Simulation summary

hcp Pd, +1% biaxial strain in the (10-10) plane by GFN1-xTB (tight binding) => lowest q = 0 optical phonon frequency ν_opt (minus sign if imaginary) 54.25 cm^-1
CrTiCN (space group Cm), -2.4% biaxial strain in the (001) plane by MACE-MPA-0 (machine-learned potential) => strain-induced change in total energy 13.47 meV/atom, ⟨σ∥⟩ (tension positive) -10.88 GPa
FePtPdNi (space group Pmmm), -1.5% biaxial strain in the (010) plane by PBEsol => longest Pt–neighbour distance in the first coordination sphere 2.688 Å, perpendicular strain ε⊥ along the (010) normal 1.698 %
ZnSnN2 (space group R-3m), on the lattice of ZnGeN2 by PBEsol (remark: without LO-TO splitting) => highest optical phonon frequency at Γ 679 cm^-1
SrTaO3 (space group Pm-3m), on the lattice of BaTaO3 by WC => electronic density of states near the Fermi level (within about 0.2 eV) 0.250 states/eV per atom
CoNiF4 (space group Cmmm) by MACE-MPA-0 (machine-learned potential) => lowest q = 0 optical phonon frequency ν_opt (minus sign if imaginary) 65.60 cm^-1
Pt2Al3 (space group P-3m1) by PBEsol => lowest q = 0 optical phonon frequency ν_opt (minus sign if imaginary) 111.1 cm^-1
Zr2GeO3 (space group P-6m2) by PBEsol => electronic density of states near the Fermi level (within about 0.2 eV) 0.515 states/eV per atom
Hf2ZrS6 (space group C2/m), -0.5% biaxial strain in the (001) plane by PBE+D3(BJ) => cell volume per atom 21 A^3/atom
InGa3Se4 (space group Cm), +0.8% biaxial strain in the (100) plane by HSE06@PBE => computed bandgap energy 1.2 eV
ScGa3C3 (space group P-6m2) by PET-OMat-S (machine-learned potential) => cell volume per atom 14 A^3/atom
Hf2SnSiO8 (space group I-4m2), -4.5% biaxial strain in the (110) plane, other dimensions held by PBEsol => strain-induced change in total energy 84.37 meV/atom, ⟨σ∥⟩ (tension positive) -27.42 GPa
PbFCl-type SrFCl by PBE => Hill shear modulus 22.67 GPa, polycrystalline Young's modulus (Hill) 58.59 GPa, C11 81.66 GPa, C12 25.07 GPa, C13 36.43 GPa; vs lab value: C11 93.8 GPa (ultrasonic and Brillouin scattering), C12 29.6 GPa (ultrasonic and Brillouin scattering)
Tl2Te5 (space group I4/m) by PBE => Hill shear modulus 6.19 GPa, polycrystalline Young's modulus (Hill) 15.53 GPa, C11 23.17 GPa, C12 -1.72 GPa, C13 5.63 GPa
TaMoS4, nanosheet, +1% uniaxial strain in its plane, at right angles to a shortest lattice vector, other dimensions held by PBE+SOC => electronic density of states near the Fermi level (within about 0.2 eV) 0.443 states/eV per atom
NiSb2 (space group Pnnm), +1.2% biaxial strain in the (001) plane by PBE => electronic density of states near the Fermi level (within about 0.2 eV) 0.454 states/eV per atom, ⟨σ∥⟩ (tension positive) 1.724 GPa
cubic BaSnO3, +1% uniaxial strain along [111], other dimensions held by PBEsol => lowest q = 0 optical phonon frequency ν_opt (minus sign if imaginary) 116.5 cm^-1
In5GaPBi5 (space group Pmm2) by PBE+D3 => formation energy per atom 0.0 eV per atom
cubic Laves phase HfCo2, +3% uniaxial strain along [001], other dimensions held by PBE => mean NN distance 2.580 Å, shortest Hf–neighbor distance in the first coordination shell 2.865 Å, longest Hf–neighbour distance in the first coordination sphere 3.015 Å
demicheleite-(Br) (BiSBr), +3% biaxial strain in the (100) plane, other dimensions held by PBE+D3(BJ) => strain-induced change in total energy 8.794 meV/atom, ⟨σ∥⟩ (tension positive) 1.643 GPa
YNbO4 (space group Cmmm) by PBE => computed bandgap energy 2.3 eV; vs lab value: YNbO4 (C2/c): band gap 4.4 eV (transmittance)
rutile SnO2 (space group P4_2/mnm), +2.4% biaxial strain in the (110) plane by rigid-ion Morse (force field) => cell volume per atom 12 A^3/atom; vs lab value: unstrained SnO2 (P42/mnm): volume 11.92 Å³/atom (diffraction)
CsSrBrCl2 (space group P4/mmm) by PET-MAD-S 1.6 (machine-learned potential) => Hill shear modulus 10.60 GPa, polycrystalline Young's modulus (Hill) 27.15 GPa, C11 50.35 GPa, C12 9.33 GPa, C13 5.07 GPa, C33 46.88 GPa
Ga2SeS, nanosheet by PBEsol => length of lattice vector a 3.655 Å, lattice constant b 6.321 Å, mean NN distance 2.363 Å, separation of the outermost nuclei along the surface normal 4.867 Å